Simulation summary

At the DFT (r2SCAN) level, BeZnS2 in R3m, rhombohedral ((0001) plane strained biaxially by +1.6%) shows a volume of 17.4 Å3/atom. According to PET-OMat-S (machine-learned potential), ZrCuGa in F-43m has a polycrystalline longitudinal sound velocity of 5.229 km s⁻¹, a polycrystalline shear wave velocity of 2.928 km s⁻¹ and a Debye temperature derived from elastic moduli of 370.8 K. At the DFT-PBEsol level, Ag3SeF2 in Immm, orthorhombic shows a K0 of 68 GPa. At the mBJ level, MgTlAsCl6 in P312, trigonal shows a CBM effective mass of 2.59 mₑ. According to EAM (force field), Au2Ag3 in R-3m (remark: without LO-TO splitting) has an ω_max(Γ) of 156 1/cm. According to DFT (r2SCAN), BeZn3Se2Te2 in Pmm2 (at 1.5 GPa) has a lattice constant a of 4.045 angstrom, a b-axis length of 4.058 angstrom, a unit-cell edge length c of 11.46 angstrom, a density ρ of 5.456 g cm⁻³, a mean NN distance of 2.450 angstrom and a shortest center-to-vertex distance in the Te coordination polyhedron of 2.442 angstrom. At the DFT (r2SCAN) level, Lu3BiSb2O6 in C2/m, monoclinic shows an E_f of -2.53 eV atom⁻¹. When CaNi2Si (P63/mmc) is measured, the volume is 17.16 Å³/atom (diffraction). At the r²SCAN+rVV10 level, CaNi2Si in Pmmn, orthorhombic shows a volume of 16.6 Å3/atom. At the DFT (r2SCAN) level, Pt8NiPd in P4/m, tetragonal ((001) plane strained biaxially by +1.6%) (remark: doubtful: the run may have ended in a false, metastable or unconverged electronic or spin state) shows a net magnetization of 0.30 Bohr magnetons per atom. At the rigid-ion Morse (force field) level, Sr2Co3O5 in Immm (remark: doubtful: the cell is unstable against strain in DFT) shows a Voigt–Reuss–Hill shear modulus of 51.77 GPa, a modulus of elasticity (Hill average) of 132.6 GPa, a Voigt-Reuss-Hill Poisson ratio ν_VRH of 0.280, a polycrystalline longitudinal sound velocity of 5.560 km s⁻¹, a polycrystalline shear wave velocity of 3.072 km s⁻¹ and a Debye temperature derived from elastic moduli of 432.5 K. At the DFT (r2SCAN) level, Hf3NbPd2 in P4mm, tetragonal shows a density ρ of 12.35 g cm⁻³, a mean NN distance of 2.853 angstrom, a lattice constant a of 3.183 angstrom, a unit-cell edge length c of 11.17 angstrom and a ⟨d⟩ from the Nb site to its 14 NNs of 3.076 angstrom. At the hybrid DFT (HSE06) level, FrAgHgS2 in I-4m2, tetragonal shows a computed energy band gap of 1.20 eV.